DFT results

Cs3CrO8 (space group I-42m) was studied in RS-DDH, where its largest spin moment on one atom equals 1.459 μB.
VSi2C3 (space group Cmc21) (lattice parameters set to MoSi2C3 values) was studied in HSE06, where its largest spin moment on one atom equals 1.156 μB.
In experiments on Fe3Se4 (monoclinic, pseudo NiAs type, C2/m), the ordered moment is 2.27 μB (powder, for Fe, 4.2 K, Fe(2) site, 4(i), neutron diffraction). triiron tetraselenide (space group Fd-3m) was studied in PBEsol (remark: not the ground state; doubtful: two programs disagree under PBEsol), where its largest spin moment on one atom equals 1.422 μB.
Within HSE12s, W2VSnS8 (space group Imm2) (-2.25% isotropic strain within the (010) plane) is found to have a largest spin moment on one atom of 1.626 μB.
Within PBEsol, PbMn4Se2Te3 (space group I-4m2) (lattice parameters set to PbCd4Se2Te3 values) is found to have a largest spin moment on one atom of 4.389 μB.
Within HSE06, MnBAsO (space group Pmc21) is found to have a largest spin moment on one atom of 4.248 μB.
Within rVV10, C4H12CuN2O4 (space group P21/c) (at 2 gigapascals) is found to have a largest spin moment on one atom of 0.583 μB.
In experiments on unstrained V5S8 (C2/m), the ordered moment is 1.5 μB (for V, neutron diffraction). Within HSE06, pentavanadium octasulfide (space group C2/m) (+1.5% isotropic strain within the (100) plane) is found to have a largest spin moment on one atom of 1.978 μB.
α-TeVO4 ((100) in-plane biaxial strain of +1.5%, no out-of-plane cell relaxation) was studied in HSEsol, where its largest spin moment on one atom equals 1.031 μB.
Within AM05+U+SOC, CaMnSb2 (space group P4/nmm) is found to have a largest spin moment on one atom of 4.404 μB and a largest orbital moment on one atom, in size of 0.019 μB.
IrPt4Ag3 (space group P3m1) (+1.5% isotropic strain within the (0001) plane) was studied in PBEsol (remark: doubtful), where its largest spin moment on one atom equals 0.140 μB.
In the lab, Ba2LaRuO6 (P-1) shows an ordered moment of 1.96 μB (powder, for Ru, neutron diffraction). Ba2LaRuO6 (space group R-3) was studied in PBEsol, where its largest spin moment on one atom equals 1.498 μB.
C32H22CuN8O4S4 (space group P1) was studied in B1WC, where its largest spin moment on one atom equals 0.393 μB.
Within LDA, CrNi3Al2 (space group Cmmm) (collinear up-up-down state) is found to have a largest spin moment on one atom of 2.238 μB.
In the lab, unstrained RbFeCl3 (P63/mmc) shows an ordered moment of 2 μB (for Fe, 1.6 K, neutron powder diffraction). RbFeCl3 (space group Pm-3m) (-1.5% [001] uniaxial strain) was studied in LDA+U, where its largest spin moment on one atom equals 3.586 μB.
PtCuF4 (space group Immm) was studied in WC (remark: doubtful: the smearing may have much effect on the result), where its largest spin moment on one atom equals 0.000 μB.
KAg2MnO3 (space group Pnma) was studied in PBE+U, where its largest spin moment on one atom equals 4.080 μB.
Zr2V2S7Se (space group Cm) was studied in HSE06, where its largest spin moment on one atom equals 1.278 μB.
Within HSE06, Pd2CrTe4 (space group C2/m) (spins up-down-up-down) is found to have a largest spin moment on one atom of 3.349 μB.
Within HSE06, CrSCl (space group Pmmn) (-0.5% biaxial strain in the (001) plane) is found to have a largest spin moment on one atom of 2.824 μB.
Within PBEsol, MnB2SiO6 (space group R-3) is found to have a largest spin moment on one atom of 4.520 μB.
VTiNbS6 (space group Cm) was studied in HSE06+D3(BJ), where its largest spin moment on one atom equals 1.412 μB.
CuGeF4 (space group C2/c) (lattice parameters set to MnGeF4 values) was studied in r2SCAN, where its largest spin moment on one atom equals 0.747 μB.
UCoGa5 (space group P4/mmm) was studied in TM, where its largest spin moment on one atom equals 1.968 μB.